First-principles data

1. orthorhombic TiWCo<sub>5</sub>Pt [No. 25]: HSE06 Debye characteristic temperature from elastic data 515.1 K
2. monoclinic ordered Hf<sub>0.5</sub>Ti<sub>0.5</sub>GeO<sub>4</sub> [No. 12]: PBEsol Debye characteristic temperature from elastic data 642.8 K
3. tetragonal Fe<sub>2</sub>Rh<sub>5</sub>Cu [No. 139]: MACE-MPA-0 (machine-learned potential) Debye characteristic temperature from elastic data 426.7 K
4. monoclinic AgMnI<sub>4</sub> [No. 5]: MACE-MPA-0 (machine-learned potential) (remark: not the ground state) Debye characteristic temperature from elastic data 79.42 K
5. monoclinic Sr<sub>2</sub>Ca<sub>3</sub>Pt<sub>2</sub> [No. 12]: HSE06 Debye characteristic temperature from elastic data 175.2 K
6. trigonal Mg<sub>3</sub>Zn<sub>3</sub>Se<sub>4</sub>Te<sub>2</sub> [No. 156], in the Mg<sub>3</sub>Cd<sub>3</sub>Se<sub>4</sub>Te<sub>2</sub> lattice: PBEsol Debye characteristic temperature from elastic data 228.4 K
7. tetragonal WRu<sub>2</sub>Zn [No. 123]: PBEsol Debye characteristic temperature from elastic data 366.5 K
8. orthorhombic WIr<sub>2</sub>Co [No. 40]: PBEsol Debye characteristic temperature from elastic data 429.8 K
9. orthorhombic Zr<sub>2</sub>B<sub>3</sub> [No. 63]: PBEsol Debye characteristic temperature from elastic data 801.5 K
10. tetragonal SrAl<sub>2</sub>S<sub>4</sub> [No. 97]: LDA Debye characteristic temperature from elastic data 372.6 K
11. tetragonal FeRu<sub>5</sub>Si<sub>4</sub> [No. 123]: r²SCAN (remark: not the ground state) Debye characteristic temperature from elastic data 493.9 K
12. hexagonal BaIrGa<sub>2</sub> [No. 194]: SevenNet-0 (machine-learned potential) Debye characteristic temperature from elastic data 141.1 K
13. Al4GaAs5 [I-4]: GFN1-xTB (tight binding) Debye characteristic temperature from elastic data 309.7 K
14. tetragonal HfPd<sub>2</sub>In [No. 123]: HSE06 Debye characteristic temperature from elastic data 238.4 K [expt.: HfPd2In (Heusler, Fm-3m): Debye temperature 243 K (ceramic, calorimetric, specific heat)]
15. LiCN [Cc], at 0.5 GPa: PBEsol Debye characteristic temperature from elastic data 295.5 K
16. cubic Co [No. 225]: PBEsol Debye characteristic temperature from elastic data 544.3 K [expt.: Debye temperature 410 K (cubic)]
17. monoclinic Mg<sub>3</sub>Y<sub>2</sub>LuN<sub>3</sub>O<sub>3</sub> [No. 12]: PBEsol Debye characteristic temperature from elastic data 644.8 K
18. tetragonal TiNi<sub>2</sub>Pd [No. 123]: PBEsol Debye characteristic temperature from elastic data 484.6 K
19. tetragonal Sr<sub>3</sub>PbS<sub>4</sub> [No. 123]: r²SCAN Debye characteristic temperature from elastic data 296.7 K
20. tetragonal Ta<sub>4</sub>Mo<sub>3</sub> [No. 107]: EAM (force field) Debye characteristic temperature from elastic data 317.1 K
21. tetragonal ordered In<sub>0.25</sub>Ga<sub>0.5</sub>Al<sub>0.25</sub>P [No. 111]: HSE06 Debye characteristic temperature from elastic data 420.9 K
22. hexagonal ReCo<sub>3</sub> [No. 194]: PBEsol Debye characteristic temperature from elastic data 494.3 K
23. tetragonal Sc<sub>4</sub>In<sub>3</sub>N<sub>7</sub> [No. 139], ordered, space group I4/mmm, 57% unlike pairs: PET-OMat-S+D3(BJ) (machine-learned potential) Debye characteristic temperature from elastic data 639.3 K
24. LiCuBi2O2S2 [P-4m2]: rev-vdW-DF2 Debye characteristic temperature from elastic data 300.5 K
25. orthorhombic Ti<sub>2</sub>Cu<sub>7</sub> [No. 69], in the Ti<sub>2</sub>Co<sub>7</sub> lattice: r²SCAN Debye characteristic temperature from elastic data 380.2 K
26. cubic GdAu<sub>2</sub>Mg [No. 225]: PBEsol Debye characteristic temperature from elastic data 144.7 K
27. HgMg3Se3Te [P3m1]: PBEsol Debye characteristic temperature from elastic data 185.5 K
28. trigonal CdHfN<sub>2</sub> [No. 156]: vdW-DF-C09 Debye characteristic temperature from elastic data 299.3 K
29. orthorhombic NbC [No. 71], in the NbB lattice: PBEsol Debye characteristic temperature from elastic data 764.0 K [expt.: unstrained NbC (Fm-3m): Debye temperature 790 K (calorimetric, T³ term of the low-temperature heat capacity)]
30. rhombohedral HgZn<sub>6</sub>Se<sub>7</sub> [No. 160]: PBEsol Debye characteristic temperature from elastic data 244.6 K
31. rhombohedral Ca<sub>2</sub>LaTaO<sub>6</sub> [No. 148]: PBEsol Debye characteristic temperature from elastic data 454.4 K
32. orthorhombic Y<sub>3</sub>Co<sub>3</sub>Ge [No. 63]: PBEsol Debye characteristic temperature from elastic data 274.8 K